Calculated properties

Compound  Space group  Case  experiment  Functional  Result
tetragonal HfNb2Mo  P4/mmm  -  -  r2SCAN  density of states within about 0.4 eV of the Fermi level 1.116 states/eV per atom
Ta2WGe3Si3  C2  neutral Si-on-Ge antisite (14-fold site), 27-atom cell  -  PBEsol  density of states within about 0.4 eV of the Fermi level 0.304 states/eV per atom
orthorhombic Pt2GeSi  Pmc21  -  -  r2SCAN+SOC  density of states within about 0.4 eV of the Fermi level 0.253 states/eV per atom
tetragonal Zr2NbCN2  I4/mmm  -  -  r2SCAN  density of states within about 0.4 eV of the Fermi level 0.302 states/eV per atom
monoclinic Sn3Ge4Si5  Pm  phosphorus-on-germanium substitution (next to 2 Ge and 2 Si), substituted fraction x = 1/8  -  r2SCAN  density of states within about 0.4 eV of the Fermi level 0.128 states/eV per atom
δ-Al3Ni2  P-3m1  chromium-on-aluminum substitution (6-fold site), substituted fraction x = 1/18  -  r2SCAN  density of states within about 0.4 eV of the Fermi level 0.341 states/eV per atom; spin polarisation near the Fermi level 15.68 %; net spin moment of the cell 3.5 μB; largest spin moment on one atom 3.162 μB
tetragonal V3W3N4  P4mm  neutral missing nitrogen atom (site 3 of 4), supercell size: 40 atoms  -  HSE06  density of states within about 0.4 eV of the Fermi level 0.365 states/eV per atom
cubic RuPd7  Fm-3m  -  -  PBEsol  density of states within about 0.4 eV of the Fermi level 1.595 states/eV per atom
tetragonal ZrTi2C3  I4/mmm  nitrogen-on-carbon substitution (next to 2 Ti and 4 Zr), substituted fraction x = 1/15  -  LDA  density of states within about 0.4 eV of the Fermi level 0.183 states/eV per atom
orthorhombic InAu3Sb  Pmmn  -  -  MS-B86bl  density of states within about 0.4 eV of the Fermi level 0.382 states/eV per atom
Sr2Cu3NiAs4  P-4m2  neutral As vacancy (site 2 of 3), 30-atom cell  -  BEEF-vdW  density of states within about 0.4 eV of the Fermi level 0.482 states/eV per atom
full-Heusler Co2FeAl  -  -  CoFe0.5Al0.5 (Pm-3m): ordered moment 2.68 μB (film, 10 nm, for Fe, 300 K, XMCD sum rules)  r2SCAN+rVV10  density of states within about 0.4 eV of the Fermi level 0.347 states/eV per atom; spin polarisation near the Fermi level 7.62 %; largest spin moment on one atom 2.893 μB